First-principles data

Calculations on Nb$_{2}$BiK$_{3}$O$_{9}$ in P4mm (+2.4% (001) biaxial strain) with PET-OMAD-S (machine-learned potential) yield an energy relative to the unstrained structure of 16.44 meV per atom and a mean in-plane stress (negative in compression) of 7.759 GPa.
With GGA-PBE, we obtain for Nb$_{3}$PbBa$_{2}$O$_{9}$ in P4/mmm (under 5 GPa) a mean atomic volume of 13.5 Å^3/atom.
Calculations on TiNbAlC in P63mc with GGA-PBE yield a density of states within about 0.2 eV of the Fermi energy of 0.350 states/eV per atom.
Calculations on GaAlO3 in R-3 (+2.4% uniaxial strain along [0001]) with DFT-LDA yield a CBM effective mass of 0.31 m_0.
Experimentally, HgTe (F-43m) has a band gap of 0.0 eV (zincblende, 298 K, zero-gap, direct). Calculations on zinc-blende HgTe with SCAN yield a calculated band gap of 0.00 eV.
In experiments on MoSi2 (I4/mmm), the highest zone-centre phonon is 440 cm⁻¹ (Raman scattering). With PET-OMat-S (machine-learned potential), we obtain for tetragonal MoSi$_{2}$ (remark: without LO-TO splitting) a highest-frequency Γ mode without LO–TO splitting of 423 cm^-1.
With GGA-PBEsol, we obtain for Fe$_{2}$BiAlO$_{6}$ in R3 a calculated lowest direct band-gap energy E$_{dir}$ of 0.481 eV.
Calculations on BiAuK$_{2}$ in F-43m with PET-MAD-S 1.6 (machine-learned potential) yield a mean atomic volume of 28.8 Å^3/atom.
With revPBE+D3(BJ), we obtain for Al$_{3}$As$_{2}$Sb in P3m1 a hole effective mass (harmonic mean over directions) of 0.245 m_0, a Voigt–Reuss–Hill shear modulus of 37.81 GPa, a Hill-averaged Young's modulus of 95.83 GPa, an elastic stiffness coefficient c$_{11}$ of 126.0 GPa and an elastic stiffness coefficient c$_{12}$ of 42.50 GPa.
With r²SCAN, we obtain for Hg$_{2}$BrI in I4mm (biaxially strained by +3% in the (110) plane, cell otherwise fixed) a calculated band gap of 2.23 eV.
Calculations on AlAs (-0.75% [111] uniaxial strain) with GGA-PBEsol yield a hole effective mass (harmonic mean over directions) of 0.233 m_0, an energy relative to the unstrained structure of 0.520 meV per atom and a uniaxial stress (tension positive) of -0.935 GPa.
With optB86b-vdW, we obtain for VPbGe$_{2}$ in P4/mmm an E$_{form}$ of 0.49 eV atom⁻¹.
With PET-MAD-S 1.6 (machine-learned potential), we obtain for ZnCdMg$_{2}$Se$_{4}$ in Pm (+2% [100] uniaxial strain) a lowest zone-centre optic mode frequency (negative when imaginary) of 46.94 cm^-1.
Calculations on Co$_{3}$IrSi$_{4}$ in R3 (sheared by +4.5% between the [0001] and [1-100] axes) with MACE-MPA-0 (machine-learned potential) yield an energy relative to the unstrained structure of 8.547 meV per atom and a shear stress τ of 5.327 GPa.
Calculations on TaAs2 in C2/m with r²SCAN yield a mean Ta-site bond distance (CN = 11) of 2.862 angstrom.
With HSE06@PBE, we obtain for ZnInSiN$_{3}$ in Cc a calculated lowest direct band-gap energy E$_{dir}$ of 3.213 eV.
With r²SCAN, we obtain for CuPbTe$_{2}$ in P4/mmm (remark: doubtful: it includes the strain energy of another functional's geometry) an E$_{form}$ of 0.03 eV atom⁻¹.
Calculations on bct Sn in I4/mmm (-3.6% [100] uniaxial strain) with SCAN (remark: doubtful) yield an energy relative to the unstrained structure of 5.095 meV per atom.
Calculations on AlSc$_{2}$YN$_{4}$ in I4/mmm with PET-MAD-S 1.6 (machine-learned potential) yield a bulk modulus K of 187 GPa.
As measured, FeS (hexagonal) has an ordered moment of 4 μB (for Fe, neutron diffraction). With WC, we obtain for FeS in P63/mmc (remark: doubtful) a largest single-site spin moment (m$_{max}$) of 0.188 μ_B.
Measurements on unstrained InSe (P-6m2) find a band gap of 1.31 eV (4 K, near-band-edge photoluminescence peak). Calculations on epsilon-InSe (+2% (0001) biaxial strain) with PBE+D3(BJ) yield a calculated band gap of 0.00 eV.
With GGA-PBEsol, we obtain for Al$_{2}$O$_{3}$ in R-3 (sheared by +3% between the [1-100] and [0001] axes) an average nearest-neighbor distance ⟨d$_{NN}$⟩ of 1.856 angstrom, a shortest O–X distance (X in the first shell) of 1.842 angstrom and a first-shell O bond distance (max.) of 2.032 angstrom.
Calculations on Nb$_{2}$TaN$_{3}$ in Cm (-0.75% [010] uniaxial strain) with PET-MAD-S 1.6 (machine-learned potential) yield a mean atomic volume of 10.8 Å^3/atom.
Calculations on SnHfSr$_{2}$O$_{6}$ in P4/mmm with r²SCAN (remark: doubtful: it includes the strain energy of another functional's geometry) yield an E$_{form}$ of -3.13 eV atom⁻¹.
Calculations on InBN$_{2}$ in Cm with rev-vdW-DF2 yield a mass density of 4.780 g/cc, an average nearest-neighbor distance ⟨d$_{NN}$⟩ of 1.674 angstrom, a lattice parameter a of 15.28 angstrom, a unit cell dimension b of 2.797 angstrom, a lattice constant c of 9.576 angstrom and a conventional unit cell angle β of 128.5 °.
With PET-OMat-S (machine-learned potential), we obtain for Ru11Rh in Amm2 a bulk modulus K of 293 GPa.
Calculations on NbTaLiCsO$_{6}$ in R3m with revPBE yield an E$_{form}$ of -2.25 eV atom⁻¹.
Calculations on PbNa$_{4}$O$_{4}$ in P-1 (in the unit cell of Na$_{4}$SnO$_{4}$) with PBE0@PBE yield a calculated lowest direct band-gap energy E$_{dir}$ of 3.580 eV.
Calculations on LuZn3PAs2 in P-6m2 (+1% uniaxial strain along [0001]) with PET-OMAD-S (machine-learned potential) yield a mean atomic volume of 24.7 Å^3/atom.
With optB88-vdW, we obtain for SnZrS$_{2}$Se$_{2}$ in C2 a calculated lowest direct band-gap energy E$_{dir}$ of 0.971 eV.
Calculations on AlCoRuNb in P4mm (-2.4% (001) biaxial strain) with GGA-PBE yield a calculated band gap of 0.00 eV.
Calculations on AgBiPCl in Pmn21 with r2SCAN+rVV10 yield a mean atomic volume of 23.5 Å^3/atom.